Simulation summary

[DFT-LDA] α-SnS (space group Pnma): calculated max. energy gap near E_F = 0.886 eV, calculated E_LUMO − E_HOMO = 0.886 eV; vs lab value: band gap 1.16 eV (orthorhombic (GeS-type, Pnma), single crystal, 20 K, x-polarised optical absorption)
[HSE12] Ga₂AlAsSb₂ (space group No. 6): calculated max. energy gap near E_F = 0.970 eV, calculated E_LUMO − E_HOMO = 0.970 eV
[DD-r2SCANH] Sc3AlO6 (space group R-3), P substituting for O (site 2 of 2), 1 in 24 (remark: doubtful): calculated max. energy gap near E_F = 2.718 eV
[r2SCAN0] Bi₂Sb₂STe₅ (space group No. 2): calculated max. energy gap near E_F = 1.148 eV, calculated E_LUMO − E_HOMO = 1.148 eV